Simulation summary

crystal & symmetry & system & functional & remark & result & measured \\
\hline
Ga₃In₄As₄Sb₃ & R3m & +2% biaxial strain in the (0001) plane, other dimensions held & r²SCAN & - & theoretical energy band gap 0.00 eV & - \\
LaYNi4Si4 & Cmmm & - & HSE & - & cell volume per atom 15.4 Å³ per atom & - \\
ordered In₀.₅Al₀.₅Te & R3̄m & - & GGA-PBEsol & - & cell volume per atom 27.3 Å³ per atom & - \\
WV2CrN4 & Cmmm & - & HSE & doubtful: the average over energy may be far from the value at the Fermi level itself, and can even change the other way & average DOS within approximately ±0.2 eV of the Fermi level 0.138 states/eV per atom; degree of spin polarisation around EF -14.92 % & - \\
NaInBiH & P63mc & - & r²SCAN & - & E_f -0.21 eV atom⁻¹ & - \\
GaS & R3̄m & - & HSE06+D3 & - & cell volume per atom 22.1 Å³ per atom & GaS (P63/mmc): volume 21.57 Å³/atom (diffraction) \\
CsCuCoS₂ & I4̄m2 & +4.5% uniaxial strain along [001] & HSE & - & magnetization M 0.60 μB/atom & - \\
SmCo₃B & Pm3̄m & on the lattice of SmRh3B & SevenNet-l3i5 (machine-learned potential) & - & K0 41 GPa & - \\